DFT results

When AlN (F-43m) is measured, the smallest direct gap is 5.93 eV (film, spectroscopic ellipsometry).
Q: What does HSE12s give for a (110)-oriented surface of AlN in P42/mnm (16.8 Å thick)?
A: The computed smallest valence-to-conduction band gap at the same k-point is 3.897 eV.

Q: What does r2SCAN give for Co4GaGe3Y2 in P-4m2?
A: The lattice constant a is 3.984 angstrom and the unit-cell parameter c is 9.751 angstrom.

Task: estimate the LDA result for a neutral Ta antisite on the Sn site (Ta_Sn) (site 1 of 2) in S8Sn3Ta in P-3m1 (relative to the pure elements, supercell of 36 atoms) (remark: doubtful: it includes the strain energy of another functional's geometry).
Answer: formation enthalpy -1.78 eV

Q: What does r2SCAN give for a neutral missing Sn atom (v_Sn) in O7Sn2Zn3 in Cmc21 (relative to the pure elements, supercell of 48 atoms)?
A: The formation enthalpy is 10.95 eV.